Formula & Space group & System & Functional & Remark & Volume [Å³ per atom] & lab value \\
\hline
RhPdZnGa & No. 216 & - & MACE-MPA-0 (machine-learned potential) & - & 14.2 & - \\
ZrMn2Co2Cu & No. 44 & - & r²SCAN & not the ground state; doubtful: it relaxed to a cell whose proportions differ from the given one's by over 8% & 13.8 & - \\
NaSrAs & F-43m & - & PBEsol & - & 30.3 & NaSrAs (P-62m): volume 27.04 Å³/atom (diffraction) \\
ordered Mn2In0.5Al0.5 & No. 65 & - & PET-OMat-S (machine-learned potential) & - & 13.1 & - \\
Sc2CO & No. 166 & - & PBEsol & - & 13.2 & - \\
LiLuNiSn & No. 216 & biaxial ε_∥ = -2%, (001) plane & r²SCAN & - & 16.1 & - \\
CaYAu2Zn2 & No. 12 & - & r²SCAN & - & 21.4 & - \\
SiP & No. 166 & pressure: 3 GPa & PBEsol+D3(BJ) & - & 17.8 & SiP (Cmc21) at ambient pressure: volume 20.64 Å³/atom (293 K, diffraction) \\
ordered AlP0.8As0.2 & No. 44 & - & PET-OMat-S+D3(BJ) (machine-learned potential) & - & 20.7 & - \\
Rh3PtAl4 & No. 47 & pressure: 3 GPa & r2SCAN+D3(BJ)+SOC & - & 13.1 & - \\
Ag2PbSnCl6 & No. 146 & - & r2SCAN+SOC & - & 28.1 & - \\
ordered Ga0.4Al0.6Sb & No. 119 & - & r2SCAN+SOC & - & 29.2 & - \\
NbTa3 & P42/mmc & - & r2SCAN+SOC & - & 18.5 & - \\
Al5P3O3 & No. 25 & - & HSE06 & - & 17.8 & - \\
SnHgS2 & No. 156 & - & HSE06 & - & 30.5 & - \\
Ta5Ru3 & No. 65 & - & optB88-vdW & - & 16.3 & - \\
HfTi2PtAu2Al3 & Amm2 & - & TM & - & 16.7 & - \\
MgPt2Ni & No. 65 & - & AM05 & - & 13.8 & - \\
Al2InP3 & No. 182 & biaxial ε_∥ = -1.2%, (10-10) plane & PET-OMAD-S (machine-learned potential) & - & 17.4 & - \\
SnGe5 & P-4m2 & - & GFN1-xTB (tight binding) & - & 25.6 & - \\
ScCoIr2B2 & No. 66 & - & PBEsol & - & 11.9 & - \\
ZrV3B4 & No. 25 & - & r²SCAN & - & 10.1 & - \\
Ga2SnTe & I-42d & - & r2SCAN+SOC & - & 30.0 & - \\
LiS8 & No. 2 & - & rVV10 & - & 21.5 & - \\
La2AgCuSi2 & No. 187 & - & vdW-DF3-opt2 & - & 22.2 & - \\
1T-NbTe2 & - & - & rVV10 & - & 27.9 & NbTe2 (C2/m): volume 26.20 Å³/atom (diffraction) \\
ordered Sn0.1Si0.3Ge0.6 & No. 8 & - & r2SCAN+rVV10 & - & 22.8 & - \\
Al4NP3 & P-4m2 & - & GFN1-xTB (tight binding) & - & 19.1 & - \\
Hg2GeTe4 & I-4 & - & r²SCAN & - & 33.6 & - \\
NiZnGa & No. 38 & - & r2SCAN+rVV10 & - & 14.6 & - \\
ordered Mg0.5Cd0.5S & No. 156 & - & CHGNet 0.3.0+D3(BJ) (machine-learned potential) & - & 23.6 & - \\
CaLiScIn & No. 216 & - & r²SCAN & - & 24.7 & - \\